Task: estimate the PBE+D4 result for Bi2O2Se (I4/mmm, no. 139).
Answer: theoretical lowest direct bandgap 1.487 eV

Task: estimate the PBE0@PBE result for the (010) facet of SiGe2N4 (P2_1/m, no. 11) (film thickness 7.6 Å).
Answer: theoretical lowest direct bandgap 2.929 eV

Task: estimate the r2SCAN meta-GGA result for the (11-20) surface of In2PSb (R3m) (6.6 Å film).
Answer: theoretical lowest direct bandgap 0.765 eV

Q: What does HSE06 hybrid DFT give for a (110) thin film of InAs (~13 Å thick, outermost As replaced by Sb)?
A: The theoretical lowest direct bandgap is 0.974 eV.

Task: estimate the HSE06@PBE result for a two-dimensional (2D) nanosheet of PbMgO2 (P4mm, no. 99) (1L).
Answer: theoretical lowest direct bandgap 4.271 eV

Task: estimate the HSE06@PBE result for HfO2 (Pca2_1, no. 29).
Answer: theoretical lowest direct bandgap 6.552 eV
In experiments on HfO2 (monoclinic, P21/c), the smallest direct gap is 5.61 eV (powder, 300 K, diffuse reflectance).

Q: What does DFT (PBE) give for the (111) facet of antifluorite Mg2Ge (Fm-3m, no. 225) (film thickness 14.7 Å)?
A: The theoretical lowest direct bandgap is 0.838 eV.
In experiments on bulk Mg2Ge (Fm-3m), the smallest direct gap is 1.64 eV.

Task: estimate the revTPSS result for the (010) facet of GaIn2PAs2 (Cm, no. 8) (film thickness 8.3 Å).
Answer: theoretical lowest direct bandgap 1.258 eV

Task: estimate the HSE06@PBE result for a two-dimensional (2D) nanosheet of 2H-WTe2 (3 layers thick).
Answer: theoretical lowest direct bandgap 1.439 eV

Task: estimate the AM05 result for the (10-10) facet of wurtzite CdTe (film thickness 16.2 Å).
Answer: theoretical lowest direct bandgap 1.175 eV
When CdTe (P63mc) is measured, the band gap is 1.47 eV (film, UV-Vis absorption).

Q: What does PBE+D3(BJ) give for a two-dimensional (2D) nanosheet of HfSeS (Cm, no. 8) (1L)?
A: The theoretical lowest direct bandgap is 1.570 eV.

Q: What does DFT-LDA give for sinoite (Si2N2O)?
A: The theoretical lowest direct bandgap is 4.953 eV.

Task: estimate the r2SCAN meta-GGA result for the (100) surface of AgO4I (I-42m) (5.2 Å film).
Answer: theoretical lowest direct bandgap 1.410 eV

Q: What does HSEsol give for NaLiH4N2 (Fdd2)?
A: The theoretical lowest direct bandgap is 3.593 eV.

Task: estimate the DFT-LDA result for the (100) facet of arsenopyrite FeAsS (film thickness 10.4 Å) (remark: doubtful: the gap is so narrow that the bands may be crossed or inverted).
Answer: theoretical lowest direct bandgap 0.294 eV
In experiments on bulk FeAsS (P21/c), the band gap is 0.78 eV.

Task: estimate the r2SCAN meta-GGA result for the (11-20) facet of HgMgSeTe (R3m, no. 160) (film thickness 8.9 Å).
Answer: theoretical lowest direct bandgap 1.611 eV

Task: estimate the PBE+D3 result for a (10-10) film of Mg2ZnO3 (about 10 Å thick ({211} on the underlying cubic axes)) (remark: doubtful: the gap is so narrow that the bands may be crossed or inverted).
Answer: theoretical lowest direct bandgap 0.102 eV

Task: estimate the HSE06@PBE result for the (100) facet of TlSe-type InTlS2 (I4/mcm, no. 140) (film thickness 7.7 Å).
Answer: theoretical lowest direct bandgap 1.996 eV
Measurements on bulk InTlS2 (monoclinic layered, C2/c) find a smallest direct gap of 2.28 eV (300 K, optical measurements).

Task: estimate the HSE06 hybrid DFT result for the (001) facet of tetragonal SnF2 (film thickness 12.4 Å).
Answer: theoretical lowest direct bandgap 5.048 eV

Task: estimate the HSE06 hybrid DFT result for a sheet of Al2TeSe (R3m) (2 layers).
Answer: theoretical lowest direct bandgap 2.683 eV

Q: What does r2SCAN meta-GGA give for the (11-20) facet of ZnGaInO4 (R3m, no. 160) (film thickness 8.4 Å)?
A: The theoretical lowest direct bandgap is 2.045 eV.
In the lab, bulk ZnGaInO4 (R-3m) shows a band gap of 3.5 eV (single crystal).

Task: estimate the HSEsol result for B2AsSb (P3m1, no. 156).
Answer: theoretical lowest direct bandgap 1.722 eV

Q: What does HSE06@PBE give for delafossite AgAlO2 (R-3m)?
A: The theoretical lowest direct bandgap is 4.242 eV.

Task: estimate the rev-vdW-DF2 result for a two-dimensional (2D) nanosheet of 2H-MoTe2 (P6_3/mmc, no. 194) (3 layers thick).
Answer: theoretical lowest direct bandgap 1.062 eV
When bulk MoTe2 (P63/mmc) is measured, the smallest direct gap is 1.03 eV (room-temperature photoluminescence).